{"formula": "BaIr2Ga2", "sg": "I4/mmm", "xc": "r2SCAN", "bulk elastic modulus [GPa]": 71}
{"formula": "double perovskite La2MgIrO6", "xc": "r2SCAN", "maximum local magnetic moment [μB]": 0.46, "volume magnetization μ0M [T]": 0.09, "E(lowest non-FM order) − E(FM) [meV per magnetic atom]": 2, "expt.": "ordered moment = 0.6 μB (for Ir, new refinement of earlier neutron powder data)"}